Computed values

At the r2SCAN+U level, MnNiO3 in P-31c, No. 163 shows a ρ of 5.63 g/cm³ and a formation energy ΔE_cp relative to the most competing phases of 37 meV/atom.
According to r2SCAN+U, Fe2NiLi2O5 in Cmcm, No. 63 has a cell volume per atom of 8.8 Å³ per atom.
According to r2SCAN+rVV10, MnCoPN3 in P21, No. 4 has a ρ of 4.94 g/cm³, a formation energy ΔE_cp relative to the most competing phases of -16 meV/atom and an atomization energy per atom of 4.91 eV atom⁻¹.
At the r2SCAN level, Nb4Cu3O13 in P-1, No. 2 shows a ρ of 4.55 g/cm³, a formation energy ΔE_cp relative to the most competing phases of 80 meV/atom and an atomization energy per atom of 5.89 eV atom⁻¹.
According to r2SCAN, LaC6 in P63/mmc, No. 194 has a cell volume per atom of 11.1 Å³ per atom.
According to PBEsol+U+V (U and V by linear response), CrBe2F6 in I4/m, No. 87 (element: Cr) has a maximum local magnetic moment (PBEsol+U+V) of 2.99 Bohr magnetons.
At the r2SCAN level, MgClF in P213 shows a total magnetic moment per atom of 0.00 μ_B/atom.
According to HSE06, BaPb(CO3)2 in Pm has a calculated smallest direct gap of 5.34 eV.
According to HSE06, Cd4SrO5 in I4/m, No. 87 has a cell volume per atom of 13.8 Å³ per atom.
At the r2SCAN level, TaOF3 in Cmcm shows a ρ of 6.36 g/cm³, a formation energy ΔE_cp relative to the most competing phases of -36 meV/atom and an atomization energy per atom of 6.11 eV atom⁻¹.
According to r2SCAN, K2Sm3H3S4 in P-3m1 has an E_f of -1.67 eV atom⁻¹.
According to G0W0@r2SCAN, MgSiF6 in P-31c, No. 163 has a smallest vertical quasi-particle gap at the G₀W₀ level with an r²SCAN reference of 13.64 eV and an E_g,dir − E_g (G0W0 on r2SCAN) of 0.03 eV.
According to r2SCAN+rVV10, Au3Na2KTe3 in R-3c, No. 167 has a cell volume per atom of 27.4 Å³ per atom.
According to r2SCAN+rVV10, K2Pd3S6 in C2/m has a ρ of 4.18 g/cm³, a formation energy ΔE_cp relative to the most competing phases of 42 meV/atom and an atomization energy per atom of 3.72 eV atom⁻¹.
At the r2SCAN+rVV10 level, Mg3V2O6 in C2/m shows a total magnetic moment per atom of 0.00 μ_B/atom.
At the r2SCAN+rVV10 level, 1T-NbTe2 in P-3m1, No. 164 shows a maximum local magnetic moment of 0.27 Bohr magnetons, a saturation magnetization of 0.00 T, an absolute DOS spin polarization at E_F of 0.0 % and a magnetic energy difference ΔE = E_other − E_FM (lowest-energy other order) of -1 meV per magnetic atom.
According to r2SCAN, ReHfNaH6 in P3m1, No. 156 has an E_f of -0.24 eV atom⁻¹.
According to r2SCAN+rVV10, scheelite-type TcKO4 has a cell volume per atom of 16.2 Å³ per atom. In experiments on it, the volume is 16.99 Å³/atom (diffraction).
At the r2SCAN level, SnZn3O2N2 in Pm, No. 6 shows a ρ of 6.10 g/cm³, a formation energy ΔE_cp relative to the most competing phases of 42 meV/atom and an atomization energy per atom of 3.69 eV atom⁻¹.
According to r2SCAN, MgZn2S3O12 in I-4, No. 82 has a total magnetic moment per atom of 0.00 μ_B/atom.
At the PBEsol+DMFT at 600 K with a fixed double counting level, VSnCuS4 in Imma, No. 74 (double counting: fixed, kelvin: 600) shows a relative DMFT spectral weight of the magnetic ions at the poorer gap edge (taken as 0 for no gap or a gap set by a wide band) of 0.0 %.
According to r2SCAN+D4, P2S8 in C2221 has a ρ of 2.07 g/cm³ and a formation energy ΔE_cp relative to the most competing phases of 95 meV/atom.
According to r2SCAN, Sn3In2NbTh3 in Cmcm, No. 63 has a total magnetic moment per atom of 0.00 μ_B/atom.
According to PBE, CuBS in R3m, No. 160 has a ρ of 4.39 g/cm³, a formation energy ΔE_cp relative to the most competing phases of 347 meV/atom and an atomization energy per atom of 4.17 eV atom⁻¹.
According to r2SCAN, AlLaSi2 in P-3m1, No. 164 has an E_f of -0.56 eV atom⁻¹.
According to r2SCAN+D3, LaBaO2Br in Cmcm, No. 63 has a total magnetic moment per atom of 0.00 μ_B/atom.
According to HSE06, Au4CuKS3 in Ibam, No. 72 has a calculated smallest direct gap of 2.78 eV.
According to HSE06, BiScB2O6 in R32, No. 155 has a calculated smallest direct gap of 5.14 eV, a ρ of 5.35 g/cm³ and a formation energy ΔE_cp relative to the most competing phases of 54 meV/atom.
According to r2SCAN, GaRuTh in P-62m, No. 189 has a total magnetic moment per atom of 0.00 μ_B/atom.
According to r2SCAN, Mn2CaN2 in I4/mmm, No. 139 has a cell volume per atom of 12.5 Å³ per atom.
At the r2SCAN level, Be5K2P4 in Cm, No. 8 shows a cell volume per atom of 20.3 Å³ per atom.
At the PBE level, Ga2CaLiGe2 in P-3m1, No. 164 shows a total magnetic moment per atom of 0.00 μ_B/atom.